[DFT-PBEsol] Ce2RuInO6 (P4/mmm) (remark: doubtful): DOS within ~0.2 eV of E_F = 1.844 states/eV per atom, spin polarisation in the vicinity of the Fermi level = 89.25 %, maximum atom-resolved spin moment = 0.912 μB
[revPBE] NiCuAl2 (P4/mmm), uniaxially strained by +2% along [001]: DOS within ~0.2 eV of E_F = 0.233 states/eV per atom, mean Fermi velocity ⟨v_F⟩ = 9.042 10⁵ m/s, total energy per atom referenced to zero strain = 1.195 meV per atom, uniaxial stress (+ tensile, − compressive) = 1.405 GPa
[AM05] CrNb2CN2 (Immm), (001) biaxial strain, ε = +3.6%: DOS within ~0.2 eV of E_F = 0.550 states/eV per atom, spin polarisation in the vicinity of the Fermi level = 16.12 %, maximum atom-resolved spin moment = 2.124 μB
[DFT-PBEsol] RuCu (P3m1): DOS within ~0.2 eV of E_F = 1.073 states/eV per atom
[DFT-PBE] In2NiSn (P3m1), at 8 GPa: DOS within ~0.2 eV of E_F = 0.501 states/eV per atom
[revPBE] TiTaMo2 (P4/mmm): DOS within ~0.2 eV of E_F = 1.321 states/eV per atom, mean Fermi velocity ⟨v_F⟩ = 4.296 10⁵ m/s
[DFT-PBE] hexagonal close-packed iridium, under biaxial strain of +3% in the (11-20) plane, other dimensions fixed: DOS within ~0.2 eV of E_F = 1.353 states/eV per atom, total energy per atom referenced to zero strain = 61.34 meV per atom, ⟨σ_∥⟩ (tension positive) = 20.62 GPa
[DFT (LDA)] bismuth (Bi) (Fm-3m): DOS within ~0.2 eV of E_F = 0.694 states/eV per atom, mean Fermi velocity ⟨v_F⟩ = 13.21 10⁵ m/s
[DFT (r2SCAN)] gamma-TiAl (P4/mmm): DOS within ~0.2 eV of E_F = 0.781 states/eV per atom, mean Fermi velocity ⟨v_F⟩ = 4.154 10⁵ m/s
[DFT-PBE] In2NAs (P-4m2), lattice parameters set to In2NP values (remark: doubtful): DOS within ~0.2 eV of E_F = 0.123 states/eV per atom
[DFT-PBEsol] AlB2-type scandium diboride: DOS within ~0.2 eV of E_F = 0.307 states/eV per atom, mean Fermi velocity ⟨v_F⟩ = 6.061 10⁵ m/s
[DFT (r2SCAN)] face-centered cubic rhodium: DOS within ~0.2 eV of E_F = 1.281 states/eV per atom, mean Fermi velocity ⟨v_F⟩ = 6.207 10⁵ m/s
[revPBE] TiNiSi2 (P4/mmm): DOS within ~0.2 eV of E_F = 0.481 states/eV per atom, mean Fermi velocity ⟨v_F⟩ = 4.069 10⁵ m/s
[r²SCAN+rVV10] Sn4SiC3 (Pmm2), at 1 GPa: DOS within ~0.2 eV of E_F = 0.330 states/eV per atom
[PBE+D2] CoNiSi4 (R-3m), uniaxially strained by +1.5% along [0001]: DOS within ~0.2 eV of E_F = 0.184 states/eV per atom
[DFT (LDA)] GaVO2Se2 (P-6m2), lattice parameters set to InVO2Se2 values (remark: doubtful): DOS within ~0.2 eV of E_F = 0.594 states/eV per atom
[LAK] rock-salt titanium nitride (Fm-3m), (110) biaxial strain, ε = +2%: DOS within ~0.2 eV of E_F = 0.410 states/eV per atom, mean Fermi velocity ⟨v_F⟩ = 7.251 10⁵ m/s
[DFT-PBE] Sr2HfNbO6 (P4/mmm): DOS within ~0.2 eV of E_F = 0.245 states/eV per atom
[DFT-PBE] Co (Fm-3m), +1% biaxial strain in the (110) plane, other dimensions held: DOS within ~0.2 eV of E_F = 1.216 states/eV per atom, mean Fermi velocity ⟨v_F⟩ = 3.627 10⁵ m/s, spin polarisation in the vicinity of the Fermi level = -74.47 %, maximum atom-resolved spin moment = 1.656 μB, total energy per atom referenced to zero strain = 3.321 meV per atom, ⟨σ_∥⟩ (tension positive) = 4.833 GPa [experiment: Co (cubic close-packed (fcc), nanocrystalline, Fm-3m): ordered moment = 1.8 μB (film, 21.6 nm, for Co, 300 K, SQUID magnetometry)]
[DFT-PBEsol] SnSi7 (R3m), on the lattice of GeSi7: DOS within ~0.2 eV of E_F = 0.105 states/eV per atom
[DFT (LDA)] RuCuAl2 (P4/mmm): DOS within ~0.2 eV of E_F = 0.301 states/eV per atom, mean Fermi velocity ⟨v_F⟩ = 6.525 10⁵ m/s
[DFT-PBE] La3Si2 (P4/mbm), (110) biaxial strain, ε = -0.5%: DOS within ~0.2 eV of E_F = 1.112 states/eV per atom, total energy per atom referenced to zero strain = 0.298 meV per atom, ⟨σ_∥⟩ (tension positive) = -0.374 GPa
[DFT-PBE] MgLa6Ga (P4/mmm): DOS within ~0.2 eV of E_F = 1.238 states/eV per atom
[DFT-PBEsol] ZrSnSe3Te, sheet, +3% biaxial strain in its plane: DOS within ~0.2 eV of E_F = 0.188 states/eV per atom, total energy per atom referenced to zero strain = 15.70 meV per atom, average in-plane stress σ_2D (+ tensile, − compressive) = 1.847 N/m